Simulation summary

Formula; Symmetry; System; Functional; Remark; Energy of formation [eV/atom]; expt.
ZrRhPdAl; I4̄m2, #119; -; AM05; doubtful: it includes the strain energy of another functional's geometry; -0.86; -
CaOBr; C2/m, #12; 2D slab, 1L nanosheet; r2SCAN; doubtful: it includes the strain energy of another functional's geometry; -2.26; -
HfZrCoAs; P21/m; -; rev-vdW-DF2; doubtful: it includes the strain energy of another functional's geometry; -0.81; -
Mg₆Si₂N; Fm3̄m, #225; -; r2SCAN+rVV10; doubtful: it includes the strain energy of another functional's geometry; -0.31; -
Li₄CuNCl₂; Immm, #71; -; WC; doubtful: it includes the strain energy of another functional's geometry; -1.09; -
HfGe; Cmcm; -; MACE-MPA-0 (machine-learned potential); -; -0.66; -
Hf3TiTa4Cr4; P2/m; -; r2SCAN; -; 0.28; -
CsTaAsPO₈; Cm, #8; -; r2SCAN+rVV10; -; -2.41; -
Rb₂AgCl₇; C2/m, #12; -; LDA; doubtful: it includes the strain energy of another functional's geometry; -1.13; -
CaMg₂ZnN; P4/mmm, #123; -; PBEsol; -; -0.38; -
FeCo₃B₄; Cm, #8; -; LDA; doubtful: it includes the strain energy of another functional's geometry; -0.50; -
Mg₂CoCu₃O₆; Pm, #6; -; r2SCAN; -; -1.49; -
ordered LaP₀.₅As₀.₅; P4/mmm, #123; -; PET-OMat-S (machine-learned potential); -; -1.57; -
NbCo₂Te₃; P2₁/m, #11; -; r2SCAN+rVV10; -; -0.29; -
InAl3Ga2PAs5; Cm; -; WC; -; -0.38; -
Ga₄AlN₃P₂; C2, #5; -; vdW-DF3-opt2; doubtful: it includes the strain energy of another functional's geometry; -0.48; -
TiCoNiGa; F4̄3m, #216; -; AM05; doubtful: it includes the strain energy of another functional's geometry; -0.54; -
HfPtSe₂Te₂; Cm, #8; 2D slab, 1L nanosheet; BEEF-vdW; -; -0.63; -
WO3; Cc; -; PBEsol; doubtful; -2.21; WO3 (P21/c): formation enthalpy -842.9 kJ/mol
Sc₈BiSbSe₆; Cmmm, #65; -; HSE06; doubtful: it includes the strain energy of another functional's geometry; -1.52; -
BaPd₄Ge₄; I4/m, #87; -; optB86b-vdW; doubtful: it includes the strain energy of another functional's geometry; -0.52; -
NaLiAg4Cl6; Cmmm; -; LDA; -; -0.99; -
Ni₂CuAl₄; R3̄m, #166; -; LDA; doubtful: it includes the strain energy of another functional's geometry; -0.49; -
MgHgZnTe₃; Cm, #8; -; HSE06; -; -0.64; -
Zn₂OS; I4̄2d, #122; -; HSE06; -; -1.19; -
In₂GaAlS₆; C2/c, #15; -; HSE06; -; -0.80; -
AuBiTe₃; Cmc2₁, #36; -; r2SCAN; -; -0.08; -
Pt₄AuCu; P4/mmm, #123; -; vdW-DF3-opt1; doubtful: it includes the strain energy of another functional's geometry; -0.01; -
Cs₂Ti₂Te₃Se; P1, #1; -; SevenNet-0 (machine-learned potential); -; -1.05; -
Mg₅Hf₃; P4/mmm, #123; -; WC; doubtful: it includes the strain energy of another functional's geometry; 0.02; -
Pt₄Ni₃Ga; I4/mmm, #139; -; PBEsol; -; -0.26; -
PdNiGe₂; P2₁/m, #11; -; HSE06; doubtful: it includes the strain energy of another functional's geometry; -0.44; -